First-principles data

## monoclinic SiSe2F5 [#12]
r²SCAN+D3(BJ) results
atomic volume: 16 Å³ per atom

## orthorhombic TaIrNi [#44]
GGA-PBEsol results
atomic volume: 14 Å³ per atom

## orthorhombic ordered Cd0.2Hg0.6Zn0.2Se [#44], at 2 GPa
r²SCAN results
atomic volume: 27 Å³ per atom

## tetragonal AgZn2AlTe4 [#121], at 1.5 GPa
HSEsol results
atomic volume: 28 Å³ per atom

## orthorhombic Sc6Ir3Cu2Ag [#71]
r²SCAN results
atomic volume: 17 Å³ per atom

## tetragonal HfV2Ga4 [#139]
GGA-PBEsol results
atomic volume: 15 Å³ per atom

## YNi4Si [Cmmm]
GGA-PBEsol results
atomic volume: 13 Å³ per atom

## trigonal Ba3ZrAl2O9 [#164]
HSE06 results
atomic volume: 13 Å³ per atom

## monoclinic IrSiSe [#14]
GAM results
atomic volume: 18 Å³ per atom

## trigonal TaNbC [#157]
vdW-DF-cx results
atomic volume: 14 Å³ per atom

## tetragonal LaPdMnGe2 [#119], at 10 GPa
GGA-PBEsol results
atomic volume: 17 Å³ per atom

## trigonal ordered ZnS0.5Te0.5 [#156], (11-20) plane strained biaxially by +1.2%
r²SCAN results
atomic volume: 24 Å³ per atom

## orthorhombic Zr2TiNb6 [#69], at 3 GPa
HSEsol results
atomic volume: 18 Å³ per atom

## rhombohedral In7P3As4 [#160]
GGA-PBEsol results
atomic volume: 27 Å³ per atom

## tetragonal HfPtAu2 [#123]
BEEF-vdW results
atomic volume: 18 Å³ per atom

## orthorhombic ordered Ga0.6In0.4P0.8Sb0.2 [#44]
LDA results
atomic volume: 23 Å³ per atom

## tetragonal ordered MgSn0.5Si0.5N2 [#121], -3% uniaxial deformation along [100]
PET-OMat-S+D3(BJ) (machine-learned potential) results
atomic volume: 12 Å³ per atom

## orthorhombic NiAgCu3 [#44]
r²SCAN results
atomic volume: 12 Å³ per atom

## tetragonal TaNb2Mo5 [#139], (001) plane strained biaxially by -1.5%
r²SCAN results
atomic volume: 16 Å³ per atom

## Si3C [C2/m], -0.75% biaxial strain in the (001) plane
GFN1-xTB (tight binding) results
atomic volume: 16 Å³ per atom

## zinc-blende BeS [#216], (111) plane strained biaxially by -1%
MACE-MPA-0 (machine-learned potential) results
atomic volume: 14 Å³ per atom

## orthorhombic CaSiO3 [#63]
r²SCAN results
atomic volume: 9 Å³ per atom
measured: CaSiO3 (P-1): volume 12.56 Å³/atom (diffraction)

## NbAs2 [C2/m], +1.5% biaxial strain in the (100) plane
PET-OMat-S (machine-learned potential) results
atomic volume: 19 Å³ per atom
measured: unstrained NbAs2 (C2/m): volume 18.01 Å³/atom (295 K, diffraction)

## tetragonal CaMg2Cu3 [#123]
rMS-RPBEl results
atomic volume: 18 Å³ per atom

## monoclinic RbKSe5 [#8]
PET-OMat-S (machine-learned potential) results
atomic volume: 32 Å³ per atom

## Cu2ZnGeTe4 [I-42m], +0.75% uniaxial strain along [100]
GGA-PBEsol results
atomic volume: 27 Å³ per atom

## cubic HfPtNiZn [#216]
GGA-PBEsol results
atomic volume: 15 Å³ per atom

## trigonal ZrTaSeTe3 [#156], (0001) plane strained biaxially by -0.5%
rVV10 results
atomic volume: 28 Å³ per atom

## hexagonal CuSn [#191]
HSE06 results
atomic volume: 19 Å³ per atom
measured: CuSn (P63/mmc): volume 19.33 Å³/atom (diffraction)

## monoclinic TiAsTe [#12]
r²SCAN+SOC results
atomic volume: 20 Å³ per atom
measured: TiAsTe (Immm): volume 20.00 Å³/atom (153 K, diffraction)

## rhombohedral Ge7S3Se4 [#160]
r²SCAN results
remark: doubtful: it relaxed to a cell whose proportions differ from the given one's by over 8%
atomic volume: 23 Å³ per atom

## MgZn4S5 [I-4]
GGA-PBEsol results
atomic volume: 20 Å³ per atom